When Zn₃SnO₂N₂ (space group Pm) (pH: 7) is calculated with a Pourbaix diagram (r2SCAN, with tabulated energies of ions and oxides), the thermodynamic driving force for aqueous decomposition at pH 7 and a potential of 1.23 V is 1.41 eV/atom, the fraction of non-O, non-H atoms dissolved or released as gas at pH 7 and 1.23 V is 83 % and the Pilling–Bedworth ratio for the O-containing solids formed at pH 7 and 1.23 V is 0.4. We ran a Pourbaix diagram (r2SCAN+rVV10, with tabulated energies of ions and oxides) on LaGdO₃ (space group P3m1) (pH: 7) and found that its thermodynamic driving force for aqueous decomposition at pH 7 and a potential of 1.23 V is 0.37 eV/atom, its fraction of non-O, non-H atoms dissolved or released as gas at pH 7 and 1.23 V is 100 % and its Pilling–Bedworth ratio for the O-containing solids formed at pH 7 and 1.23 V is 0.0. We ran a Pourbaix diagram (r2SCAN, with tabulated energies of ions and oxides) on Ba4Cd3O4S3 (space group P63mc) (pH: 7) and found that its thermodynamic driving force for aqueous decomposition at pH 7 and a potential of 1.23 V is 2.23 eV/atom, its fraction of non-O, non-H atoms dissolved or released as gas at pH 7 and 1.23 V is 100 % and its Pilling–Bedworth ratio for the O-containing solids formed at pH 7 and 1.23 V is 0.0. We ran a Pourbaix diagram (r2SCAN, with tabulated energies of ions and oxides) on Sr₇Fe₂Se₁₀ (space group C2/m) (pH: 7) and found that its thermodynamic driving force for aqueous decomposition at pH 7 and a potential of 1.23 V is 3.26 eV/atom, its fraction of non-O, non-H atoms dissolved or released as gas at pH 7 and 1.23 V is 90 % and its Pilling–Bedworth ratio for the O-containing solids formed at pH 7 and 1.23 V is 0.1. We ran a Pourbaix diagram (r2SCAN, with tabulated energies of ions and oxides) on Ag₂RuO₂(AsO₄) (space group P-1) (pH: 7) and found that its thermodynamic driving force for aqueous decomposition at pH 7 and a potential of 1.23 V is 0.11 eV/atom, its fraction of non-O, non-H atoms dissolved or released as gas at pH 7 and 1.23 V is 75 % and its Pilling–Bedworth ratio for the O-containing solids formed at pH 7 and 1.23 V is 0.2. When NiS (space group P4₂/m) (pH: 7) is calculated with a Pourbaix diagram (r2SCAN, with tabulated energies of ions and oxides), the thermodynamic driving force for aqueous decomposition at pH 7 and a potential of 1.23 V is 4.01 eV/atom, the fraction of non-O, non-H atoms dissolved or released as gas at pH 7 and 1.23 V is 100 % and the Pilling–Bedworth ratio for the O-containing solids formed at pH 7 and 1.23 V is 0.0. We ran a Pourbaix diagram (r2SCAN, with tabulated energies of ions and oxides) on Li₂TcO₃ (space group C2/c) (pH: 7) and found that its thermodynamic driving force for aqueous decomposition at pH 7 and a potential of 1.23 V is 0.58 eV/atom, its fraction of non-O, non-H atoms dissolved or released as gas at pH 7 and 1.23 V is 100 % and its Pilling–Bedworth ratio for the O-containing solids formed at pH 7 and 1.23 V is 0.0. We ran a Pourbaix diagram (r2SCAN, with tabulated energies of ions and oxides) on VFeCoBe (space group R-3m) (pH: 7) and found that its thermodynamic driving force for aqueous decomposition at pH 7 and a potential of 1.23 V is 4.90 eV/atom, its fraction of non-O, non-H atoms dissolved or released as gas at pH 7 and 1.23 V is 19 % and its Pilling–Bedworth ratio for the O-containing solids formed at pH 7 and 1.23 V is 2.3. We ran a Pourbaix diagram (r2SCAN, with tabulated energies of ions and oxides) on Ba3V2O8 (space group R-3m) (pH: 7) and found that its thermodynamic driving force for aqueous decomposition at pH 7 and a potential of 1.23 V is 0.06 eV/atom, its fraction of non-O, non-H atoms dissolved or released as gas at pH 7 and 1.23 V is 100 % and its Pilling–Bedworth ratio for the O-containing solids formed at pH 7 and 1.23 V is 0.0. We ran a Pourbaix diagram (r2SCAN+U, with tabulated energies of ions and oxides) on Li2Fe2MoO5 (space group C2/m) (pH: 7) and found that its thermodynamic driving force for aqueous decomposition at pH 7 and a potential of 1.23 V is 0.63 eV/atom, its fraction of non-O, non-H atoms dissolved or released as gas at pH 7 and 1.23 V is 60 % and its Pilling–Bedworth ratio for the O-containing solids formed at pH 7 and 1.23 V is 0.5. We ran a Pourbaix diagram (r2SCAN+rVV10, with tabulated energies of ions and oxides) on Rb₂NaGdCl₆ (space group P2₁/c) (pH: 7) and found that its thermodynamic driving force for aqueous decomposition at pH 7 and a potential of 1.23 V is 0.46 eV/atom, its fraction of non-O, non-H atoms dissolved or released as gas at pH 7 and 1.23 V is 100 % and its Pilling–Bedworth ratio for the O-containing solids formed at pH 7 and 1.23 V is 0.0. When KO3 (space group I4/mcm) (pH: 7) is calculated with a Pourbaix diagram (r2SCAN, with tabulated energies of ions and oxides), the thermodynamic driving force for aqueous decomposition at pH 7 and a potential of 1.23 V is 0.46 eV/atom, the fraction of non-O, non-H atoms dissolved or released as gas at pH 7 and 1.23 V is 100 % and the Pilling–Bedworth ratio for the O-containing solids formed at pH 7 and 1.23 V is 0.0. When double perovskite NaBa₂IO₆ (pH: 7) is calculated with a Pourbaix diagram (r2SCAN, with tabulated energies of ions and oxides), the thermodynamic driving force for aqueous decomposition at pH 7 and a potential of 1.23 V is 0.13 eV/atom, the fraction of non-O, non-H atoms dissolved or released as gas at pH 7 and 1.23 V is 100 % and the Pilling–Bedworth ratio for the O-containing solids formed at pH 7 and 1.23 V is 0.0. We ran a Pourbaix diagram (r2SCAN, with tabulated energies of ions and oxides) on Li₂BeSiO₄ (space group Pmn2₁) (pH: 7) and found that its thermodynamic driving force for aqueous decomposition at pH 7 and a potential of 1.23 V is 0.17 eV/atom, its fraction of non-O, non-H atoms dissolved or released as gas at pH 7 and 1.23 V is 62 % and its Pilling–Bedworth ratio for the O-containing solids formed at pH 7 and 1.23 V is 0.5. When Lu2NiMnO6 (space group P21/c) (pH: 7) is calculated with a Pourbaix diagram (r2SCAN+U, with tabulated energies of ions and oxides), the thermodynamic driving force for aqueous decomposition at pH 7 and a potential of 1.23 V is 0.06 eV/atom, the fraction of non-O, non-H atoms dissolved or released as gas at pH 7 and 1.23 V is 50 % and the Pilling–Bedworth ratio for the O-containing solids formed at pH 7 and 1.23 V is 0.6. When Ba₂RhNbO₆ (space group Cmcm) (pH: 7) is calculated with a Pourbaix diagram (r2SCAN, with tabulated energies of ions and oxides), the thermodynamic driving force for aqueous decomposition at pH 7 and a potential of 1.23 V is 0.24 eV/atom, the fraction of non-O, non-H atoms dissolved or released as gas at pH 7 and 1.23 V is 50 % and the Pilling–Bedworth ratio for the O-containing solids formed at pH 7 and 1.23 V is 0.5.